{"compound": "cubic perovskite CaMoO3", "system": "at 2 gigapascals", "method": "DFT (PBEsol)", "average volume per atom [Å³ per atom]": 11.8, "lab value": "CaMoO3 (Pnma) at ambient pressure: volume 11.84 Å³/atom (diffraction)"}
{"compound": "CdZnTe2", "space_group": "P-4m2, no. 115", "system": "-2.4% equibiaxial strain in (110)", "method": "PET-OMat-S (machine-learned potential)", "average volume per atom [Å³ per atom]": 32.1}
{"compound": "Cd2AsBr", "space_group": "R3m, no. 160", "method": "DFT (PBE)", "average volume per atom [Å³ per atom]": 33.1}
{"compound": "W3Mo4", "space_group": "R3m", "system": "+1.5% uniaxial strain along [0001]", "method": "PET-OMAD-S (machine-learned potential)", "average volume per atom [Å³ per atom]": 15.6}
{"compound": "orthorhombic PtSi", "space_group": "Pnma, no. 62", "system": "+2% equibiaxial strain in (001)", "method": "SevenNet-0 (machine-learned potential)", "average volume per atom [Å³ per atom]": 15.7, "lab value": "unstrained PtSi (Pnma): volume 14.95 Å³/atom (diffraction)"}
{"compound": "Si3GeSn2", "space_group": "Imm2", "method": "GFN1-xTB (tight binding)", "average volume per atom [Å³ per atom]": 25.5}
{"compound": "CaCdAsI", "space_group": "P-6m2, no. 187", "method": "SCAN", "average volume per atom [Å³ per atom]": 34.4}
{"compound": "ScAlN2", "space_group": "R-3m", "system": "+1% biaxial strain in the (10-10) plane", "method": "DFT (PBEsol)", "average volume per atom [Å³ per atom]": 9.9}
{"compound": "Ga2Al3As3Sb2", "space_group": "R3m", "system": "+1% biaxial strain in the (11-20) plane", "method": "SevenNet-l3i5 (machine-learned potential)", "average volume per atom [Å³ per atom]": 26.7}
{"compound": "VFeC", "space_group": "P3m1, no. 156", "system": "at 2 gigapascals", "method": "SevenNet-0 (machine-learned potential)", "average volume per atom [Å³ per atom]": 10.2}
{"compound": "GeSi3", "space_group": "P3m1, no. 156", "system": "+1% equibiaxial strain in (10-10)", "method": "DFT-LDA", "average volume per atom [Å³ per atom]": 20.4}
{"compound": "FePtPdNi", "space_group": "Pmm2, no. 25", "system": "+3.6% equibiaxial strain in (001)", "method": "EAM (force field)", "average volume per atom [Å³ per atom]": 13.1}
{"compound": "CaPt2Al9", "space_group": "P6/mmm, no. 191", "system": "+1% equibiaxial strain in (0001)", "method": "MACE-MPA-0 (machine-learned potential)", "average volume per atom [Å³ per atom]": 18.9}
{"compound": "C54 RuAl2", "method": "DFT (r2SCAN)", "average volume per atom [Å³ per atom]": 13.7}
{"compound": "Zn3Sb2S2Cl8", "space_group": "C2/m, no. 12", "method": "PET-MAD-S 1.6 (machine-learned potential)", "average volume per atom [Å³ per atom]": 24.2}
{"compound": "4H-ZnS", "method": "DFT-LDA", "average volume per atom [Å³ per atom]": 19.0, "lab value": "volume 19.81 Å³/atom (4-layer polytype, diffraction)"}
{"compound": "WO3", "space_group": "Pm-3m", "system": "-1.2% uniaxial strain along [111]", "method": "DFT (PBEsol)", "average volume per atom [Å³ per atom]": 13.8, "lab value": "unstrained WO3 (P21/c): volume 13.22 Å³/atom (diffraction)"}
{"compound": "Cs2ScTlCl6", "space_group": "Fm-3m, no. 225", "system": "-0.8% equibiaxial strain in (001)", "method": "DFT (PBEsol)", "average volume per atom [Å³ per atom]": 32.2}
{"compound": "dhcp Al", "space_group": "P63/mmc", "system": "+3% biaxial strain in the (0001) plane", "method": "revPBE", "average volume per atom [Å³ per atom]": 16.9, "lab value": "unstrained Al (Fm-3m): volume 16.60 Å³/atom (diffraction)"}
{"compound": "TiSi3C4", "space_group": "P-4m2, no. 115", "method": "GFN1-xTB (tight binding)", "average volume per atom [Å³ per atom]": 11.3}
{"compound": "WP2", "space_group": "C2/m", "system": "+1% uniaxial strain along [001]", "method": "DFT (PBE)", "average volume per atom [Å³ per atom]": 14.9, "lab value": "unstrained WP2 (C2/m): volume 14.60 Å³/atom (diffraction)"}
{"compound": "PdNi3Si4", "space_group": "Pm, no. 6", "system": "uniaxial strain ∥ [001]: +2.4%", "method": "DFT (PBEsol)", "average volume per atom [Å³ per atom]": 12.6}
{"compound": "AgFe5O8", "space_group": "Pmna, no. 53", "method": "PBE+U", "average volume per atom [Å³ per atom]": 11.5}
{"compound": "lonsdaleite (C)", "space_group": "P63/mmc", "method": "DFT (PBE)", "average volume per atom [Å³ per atom]": 5.7, "lab value": "volume 5.56 Å³/atom (diffraction)"}
{"compound": "HfSnSe4", "space_group": "Cm, no. 8", "method": "DFT (r2SCAN)", "average volume per atom [Å³ per atom]": 29.9}
{"compound": "LaHO2", "space_group": "P2_1/m, no. 11", "system": "-4.5% equibiaxial strain in (001)", "method": "DFT (r2SCAN)", "average volume per atom [Å³ per atom]": 12.7}
{"compound": "SnGeSb4Te8", "space_group": "Cm", "system": "+1% uniaxial strain along [001]", "method": "PET-MAD-S 1.6 (machine-learned potential)", "average volume per atom [Å³ per atom]": 34.5}
{"compound": "ZnHg5S6", "space_group": "Pm, no. 6", "method": "DFT (PBE)", "average volume per atom [Å³ per atom]": 25.6}
{"compound": "montroydite (HgO)", "space_group": "Pnma, no. 62", "method": "PBE+D3(BJ)", "average volume per atom [Å³ per atom]": 16.8, "lab value": "volume 16.07 Å³/atom (diffraction)"}
{"compound": "Zn3SiTe", "space_group": "Pmmm, no. 47", "method": "MACE-MPA-0 (machine-learned potential)", "remark": "doubtful: it relaxed to a cell whose proportions differ from the given one's by over 8%", "average volume per atom [Å³ per atom]": 22.6}
{"compound": "BaCo2Bi2O", "space_group": "P4/mmm, no. 123", "system": "-1.5% equibiaxial strain in (001)", "method": "MACE-MPA-0 (machine-learned potential)", "average volume per atom [Å³ per atom]": 24.4}
{"compound": "cuprite-type Ag2O", "method": "PET-OMat-S (machine-learned potential)", "average volume per atom [Å³ per atom]": 18.6, "lab value": "volume 17.50 Å³/atom (diffraction)"}